The (101̄0) face of yttrium trifluoride (P3̄m1) (film thickness 6.8 Å) was studied in GGA-PBE, where its surface energy equals 0.3 J/m². The (110) face of cadmium(II) oxide (F4̄3m) (film thickness 9.0 Å) was studied in HSE, where its ionization energy equals 6.5 eV. Within SevenNet-0+D3(BJ) (machine-learned potential), Zr₄YLa₃O₁₄ (R3̄m) is found to have a bulk modulus of 162 GPa. Within GGA-PBEsol, the (001) face of ordered PdSi₀.₅Ge₀.₅ (P2₁) (film thickness 21.4 Å) is found to have a density of states within about 0.2 eV of the Fermi level of 0.357 states/eV per atom. titanium orthosilicate (Cmmm) was studied in revPBE, where its theoretical band gap equals 1.1 eV. Within GGA-PBEsol, the (001) surface of HfTiO4 (P21) (15.1 Å film) is found to have a mean distance to the nearest neighbour of 1.976 Å, a distance between the film's outermost nuclei of 14.38 Å and a shortest distance between two atoms of 1.891 Å. Within PBE+D3(BJ), a 2D sheet of alpha-platinum(IV) oxide (P6₃mc) (1 ML) is found to have an ionization energy of 7.0 eV. The (0001) face of beta-tin(IV) nitride (P6₃/m) (film thickness 5.2 Å) was studied in GGA-PBEsol, where its ionization energy equals 5.7 eV. Measurements on Sn3N4 (Fd-3m) find an ionisation energy of 5.9 eV (film). An In_Al center (4-fold site) in Al₄Sr (I4/mmm) (1 in every 20 substituted) was studied in PET-OMat-S (machine-learned potential), where its substitution energy equals 0.1 eV. cubic barium tin oxide was studied in LAK, where its theoretical band gap equals 2.0 eV. In the lab, BaSnO3 (Pm-3m) shows a band gap of 3.0 eV. Within PET-MAD-S 1.6 (machine-learned potential), WTaTi₂N₂ (P4mm) is found to have a formation energy of -0.6 eV per atom. Within r2SCAN+rVV10, a neutral Au-on-Ni antisite (next to 1 Au, 3 Cu, 6 Ni and 4 Sn) in Ni4AuCuSn2 (R-3m) (32-atom cell) is found to have a density of states within about 0.4 eV of the Fermi level of 0.457 states/eV per atom. A neutral La interstitial in La2O3 (P-3m1) (under -1% of biaxial strain in the (0001) plane, 30-atom cell) was studied in HSE (remark: doubtful), where its net spin moment of the cell equals 0.500 μB and its largest spin moment on one atom equals 0.070 μB. The (100) surface of CoCrSi2 (P21) (13.7 Å film) was studied in GGA-PBE, where its work function equals 4.7 eV. Within rVV10, the (112̄0) face of B₂NP (R3m) (film thickness 7.2 Å) is found to have a theoretical band gap of 0.3 eV. Within r²SCAN, the (001) surface of Li9Bi2Sb (Immm) (14.0 Å film) is found to have a mean distance to the nearest neighbour of 2.769 Å, a distance between the film's outermost nuclei of 11.92 Å and a shortest distance between two atoms of 2.677 Å. Within HSE06@PBE, the (101) face of scheelite hafnium germanate (film thickness 8.8 Å) is found to have a theoretical smallest direct gap of 5.204 eV. Within GGA-PBEsol, the (100) surface of TiPtSi2 (Pmn21) (8.0 Å film) is found to have a work function of 4.5 eV. A 2D sheet of ordered Ge₀.₅Si₀.₅P (Cm) (1 ML) was studied in PET-OMat-S+D3(BJ) (machine-learned potential), where its formation energy equals 0.0 eV per atom. Within HSE, the (112̄0) face of ordered PbS₀.₅Se₀.₅ (R3̄m) (film thickness 4.3 Å) is found to have a theoretical smallest direct gap of 2.470 eV. In experiments on bulk PbS0.5Se0.5 (alloy, Fm-3m), the band gap is 0.33 eV (300 K). Within LDA, a sheet of CuSb4AlTe8 (C2/m) (1 layer) is found to have an electron affinity of 4.7 eV. Within HSE, ordered MgSe₀.₅S₀.₅ (P4/mmm) (remark: doubtful: it includes the strain energy of another functional's geometry) is found to have an energy of mixing from MgS and MgSe in the Fm-3m structure of 22.24 meV/atom. Within PET-OMat-S (machine-learned potential), an Ag_Ti center (next to 4 Ge, 2 Si and 6 Ti) in VTiSiGe (Pmm2) (1 in every 8 substituted) is found to have a substitution energy of 1.9 eV. Within GGA-PBEsol, Ga substituting for Zn (site 1 of 3) in Cd3Zn3S5Te (P3m1) (1 in 9) is found to have a lattice constant a of 4.031 Å, a lattice constant c of 20.00 Å, a mean distance from the doped site to its 4 nearest neighbours of 2.431 Å and a change in volume per atom of 1.384 %. A neutral V_Pd center in cesium tetrachloropalladate(II) (P4/mmm) (calculated in a cell of 28 atoms) was studied in GGA-PBE, where its mean outward shift of the defect site's first shell of neighbours equals 0.443 Å and its largest shift of a host atom equals 0.443 Å. cubic perovskite caesium cadmium bromide was studied in r²SCAN, where its theoretical band gap equals 1.4 eV. Experimentally, CsCdBr3 (P63/mmc) has an optical gap of 4.1 eV (experimental value quoted from earlier work). Hf₄S₄Te₃Se (Cm) was studied in PBE+D3(BJ), where its density of states within about 0.4 eV of the Fermi level equals 0.139 states/eV per atom and its energy of mixing from HfSSe and HfSTe in the P21/m structure equals 4.381 meV/atom. Ru4GeSi3 (R3) was studied in GGA-PBEsol, where its lattice constant a equals 6.656 Å and its lattice constant c equals 8.254 Å. Within optB88-vdW, a neutral Se_W center in WTaSSe₃ (P3m1) (24-site supercell, all Δμ = 0 relative to the elemental phases) (remark: doubtful: it includes the strain energy of another functional's geometry) is found to have a formation energy of 5.1 eV. Within GGA-PBEsol, a neutral V_O center (site 3 of 5) in K₂SbNbO₆ (Pm) (calculated in a cell of 30 atoms) is found to have a mean outward shift of the defect site's first shell of neighbours of 0.194 Å and a largest shift of a host atom of 0.272 Å. A 2D sheet of ordered InSe₀.₅S₀.₅ (P6₃mc) (1 ML) was studied in LDA (remark: doubtful), where its electron affinity equals 4.7 eV. Within MACE-MPA-0 (machine-learned potential), N substituting for O (site 1 of 5) in K2TaNbO6 (C2) (1 in 18) (remark: doubtful: the cells may differ in a second way, such as a distortion that only some of them made, so their differences needn't come from the stated change) is found to have a substitution energy of 4.5 eV.